PET-OMat-S (machine-learned potential) predicts that the CaCo2Ge2(101) surface (I4/mmm) (slab thickness = 11.1 Å) has a γ_surf of 1.35 J/m².
PBE0@PBE gives a neutral S vacancy (site 2 of 3) in 6H-zinc(II) sulfide (P6_3mc) (calculated in a cell of 36 atoms) a theoretical widest band gap in the vicinity of the Fermi level of 3.310 eV and a theoretical energy of the lowest unoccupied state relative to the highest occupied state of 3.310 eV. When undoped ZnS (6H, P63mc) is measured, the band gap is 3.84 eV.
LDA predicts that beta′-TiNi2Al has a density of states N(E) averaged over approximately E_F ± 0.2 eV of 0.881 states/eV per atom and an avg. Fermi velocity v_F of 3.013 10⁵ m/s.
r²SCAN gives the BSbO4(110) surface (I4_1/amd) (slab thickness = 4.4 Å) a mean nearest-neighbour distance of 1.600 angstrom, a film thickness t from the outermost nuclear positions of 4.130 angstrom and a shortest nearest-neighbor distance of 1.483 angstrom.
PBE gives the (11-20) surface of PtTe (R-3m) (5.9 Å film) a work function of 4.56 eV.
LDA gives a neutral As antisite on the P site in Ga3PAsSb (P3m1) (calculated in a cell of 24 atoms) an average nearest-neighbor outward relaxation at the defect site of 0.058 angstrom and a largest displacement of a host atom of 0.062 angstrom.
HSE06@PBE predicts that a freestanding sheet of LaOBiS2 (P4/nmm) (1L) has a theoretical direct band gap of 1.280 eV. When bulk LaOBiS2 (tetragonal layered, CeOBiS2 type, P4/nmm) is measured, the band gap is 1.0 eV (powder, diffuse reflectance).
LAK gives the ordered In0.5Ga0.5S(100) surface (Pmn2_1) (slab thickness = 3.8 Å) an electron affinity χ of 4.34 eV.
PBEsol gives an In-for-Si substitution (site 1 of 2) in ordered Ge1.5Si1.5N4 (C2) (substitution level 1/6) a net spin magnetisation per cell of 0.999 μB and a max. atomic spin moment m_s of 0.099 μB.
PBE gives ordered HfVGe0.5Si0.5 (P4mm) a density of states N(E) averaged over approximately E_F ± 0.4 eV of 0.454 states/eV per atom.
PET-OMAD-S (machine-learned potential) predicts that the (110) surface of CsKSnCl6 (F-43m) (11.2 Å film) has a γ_surf of 0.06 J/m².
PBE predicts that a Ga-for-C substitution (site 1 of 3) in C3GeSi6 (Cm) (substitution level 1/9) (remark: doubtful: it includes the strain energy of another functional's geometry) has an energy of substitution of 0.46 eV.
PBEsol0 gives SrMg2N2 (P-3m1) a theoretical widest band gap in the vicinity of the Fermi level of 3.451 eV and a theoretical energy of the lowest unoccupied state relative to the highest occupied state of 3.451 eV.
WC gives InGa2Al3P6 (P31m) a hole effective mass (harmonic mean over directions) of 0.308 m_0.
PBEsol gives the PtSTe(11-20) surface (P3m1) (slab thickness = 9.6 Å) a work function of 5.06 eV.
HSE06@PBE predicts that a freestanding sheet of α-plumbous oxide (P4/nmm) (1L) has a theoretical direct band gap of 3.634 eV. In the lab, bulk PbO (P4/nmm) shows a smallest direct gap of 2.84 eV (300 K, optical absorption).
PBEsol predicts that the (10-11) surface of Fe3Ni2 (R-3m) (9.9 Å film) has a work function of 4.63 eV.
HSE06@PBE gives the (11-20) surface of InAlAsP (P3m1) (8.2 Å film) a theoretical direct band gap of 2.412 eV.
rigid-ion Morse (force field) predicts that rock-salt CaO (Fm-3m) has an average volume per atom of 13.6 Å3/atom. Experiment gives it a volume of 13.97 Å³/atom (293 K, diffraction).
PBE gives CoNiGeSi (P2_1) (remark: doubtful: it includes the strain energy of another functional's geometry) a formation energy of -0.32 eV/atom.
PBE gives the Hf2CO(10-10) surface (R-3m) (slab thickness = 4.7 Å) a density of states N(E) averaged over approximately E_F ± 0.2 eV of 0.481 states/eV per atom.
r²SCAN gives an I-for-Br substitution in ordered CsCl0.5Br0.5 (R-3m) (substitution level 1/7) (remark: doubtful: it includes the strain energy of another functional's geometry) an energy of substitution of 0.52 eV.
PBEsol gives the (11-20) surface of BiSb (R3m) (6.7 Å film) an ionization potential of 4.52 eV.
optB88-vdW gives ordered GeSb2Se1.5Te2.5 (Cm) a hole effective mass (harmonic mean over directions) of 0.192 m_0.